Calculated properties

[OFR2] TiZrCN (P4mm, no. 99): density of states N(E) averaged over approximately EF ± 0.2 eV = 0.255 states/eV per atom
[r²SCAN+rVV10] NiPt3O8 (P-3m1, no. 164), under biaxial strain of +1.5% in the (0001) plane: orientationally averaged effective hole mass (harmonic average) = 2.465 m₀, strain energy Es = 6.453 meV/atom, ⟨σ∥⟩ (tension positive) = 6.367 GPa
[r2SCAN meta-GGA] HfPd8 (I4/mmm, no. 139): density of states N(E) averaged over approximately EF ± 0.2 eV = 0.866 states/eV per atom
[GLLB-SC] BaZrO3 (P21/m): conduction-band effective mass = 0.60 m₀
[PBEsol+DMFT] HfTa2Mn3 (I4/mmm, no. 139), I4/mmm configuration, 67% heteroatomic pairs: maximum long-time d-shell magnetic moment in the paramagnetic phase = 0.234 μ_B, largest instantaneous d-shell moment m_inst = 1.805 μ_B, m*/m_band = 1.303
[r2SCAN meta-GGA] Ta2MoOs (Fm-3m), +4.5% biaxial strain in the (111) plane: a-axis lattice constant = 6.508 Å, density ρ = 15.68 g cm⁻³, average nearest-neighbor distance = 2.668 Å, shortest Os–neighbor distance in the first coordination shell = 2.678 Å, distance from Os to its farthest first-shell neighbor = 2.863 Å, εzz (z normal to the (111) plane) = -3.358 %
[r²SCAN+rVV10] GeAs2Te4 (R-3m, no. 166), under biaxial strain of -0.5% in the (0001) plane: theoretical Eg = 0.3 eV
[MN12-SX] Au2AsPS8 (P-4, no. 81): theoretical direct band gap = 1.721 eV
[r2SCAN meta-GGA] Lu2BiO2 (I4/mmm, no. 139): a-axis lattice constant = 3.801 Å, lattice parameter c = 13.24 Å, density ρ = 10.26 g cm⁻³, average nearest-neighbor distance = 2.447 Å, shortest O–neighbor distance in the first coordination shell = 2.186 Å, distance from O to its farthest first-shell neighbor = 2.186 Å [observed: a = 3.808 Å (powder)]
[HSE06+D3(BJ)] C6H12AgN2O8 (P-1, no. 2), under 8 GPa: theoretical Eg = 0.0 eV
[PBEsol+D3(BJ)] CBrN (Pmmn, no. 59), under 1.5 GPa: theoretical Eg = 4.1 eV
[r2SCAN meta-GGA] Sr2CaIn2As4 (C2/m, no. 12): theoretical Eg = 0.5 eV
[DFT (PBEsol)] ScAg2BiS4 (P2/m, no. 10): frequency of the lowest Γ-point optical mode (negative values denote imaginary frequencies) = 20.86 cm⁻¹, photon energy at which the absorption coefficient reaches 10 μm⁻¹ = 1.657 eV, R(589 nm) = 49.01 %, refractive index at 589 nm = 4.862, imaginary refractive index (589 nm) = 1.945, refractive index at 193 nm = 1.480
[PET-OMAD-S (machine-learned potential)] Zr4GaSi (I422) (remark: without LO-TO splitting): highest Γ-point phonon frequency = 310 cm⁻¹
[r²SCAN+rVV10] NaScAg2Cl6 (R3, no. 146), under 6 GPa (remark: doubtful): conduction-band effective mass = 2.55 m₀
[AK13] InSiTe3 (C2/m, no. 12): orientationally averaged effective hole mass (harmonic average) = 0.599 m₀
[r2SCAN meta-GGA] MoNi5 (P-62m, no. 189), under 20 GPa: density of states N(E) averaged over approximately EF ± 0.2 eV = 1.013 states/eV per atom
[r²SCAN+rVV10] MoReTe4 (Pmmn, no. 59): ΔHf = -0.1 eV per atom
[OFR2] Sc3Ni2Ag (P4/mmm), +2.4% biaxial strain in the (100) plane, other dimensions held: density of states N(E) averaged over approximately EF ± 0.2 eV = 0.753 states/eV per atom
[PBEsol+DMFT] La3Fe2Ge4 (C2/m, no. 12), shear strain of +3.6% between the [100] and [010] directions: maximum long-time d-shell magnetic moment in the paramagnetic phase = 0.703 μ_B, largest instantaneous d-shell moment m_inst = 1.909 μ_B, m*/m_band = 1.496
[SevenNet-l3i5 (machine-learned potential)] PbGe2F6 (C2/m, no. 12) (remark: doubtful: it relaxed to a cell whose proportions differ from the given one's by over 8%): cell volume per atom = 18 Å³ per atom
[HISS] ordered CdGeSb1.5P0.5 (C2, no. 5): theoretical direct band gap = 0.752 eV
[r2SCAN meta-GGA] hexagonal YSi2, uniaxial strain ∥ [0001]: +1%: cell volume per atom = 19 Å³ per atom [observed: unstrained YSi2 (P6/mmm): volume = 17.71 Å³/atom (diffraction)]
[r²SCAN+rVV10] PbGe2Cl6 (C2/m, no. 12), uniaxial strain ∥ [100]: -1%: a-axis lattice constant = 12.84 Å, lattice parameter b = 7.769 Å, lattice parameter c = 5.919 Å, density ρ = 3.353 g cm⁻³, average nearest-neighbor distance = 2.400 Å, shortest Ge–neighbor distance in the first coordination shell = 2.334 Å